Computed values

Crystal  Space group  System  Method  Calculated Eg^dir [eV]  experiment
orthorhombic zinc monoarsenide  -  at the r²SCAN equilibrium geometry  HSE06 with spin-orbit coupling  1.39  -
Ba3Se9Ta2  P21/c  geometry from r2SCAN plus rVV10 nonlocal correlation  HSE  1.92  band gap 1.6 eV (monoclinic Ba3TM2Se9 type, powder, 298 K, UV-vis diffuse reflectance)
1T-TiSe2  P-3m1  -  PBE0  1.10  TiSe2 (P-3c1): band gap 0.11 eV (film, 2 layers, 10 K, ARPES)
alpha-FeP4  P21/c  -  LDA  0.94  band gap 0.32 eV (monoclinic, 300 K, thermal gap, twice the resistivity activation energy, resistivity vs temperature)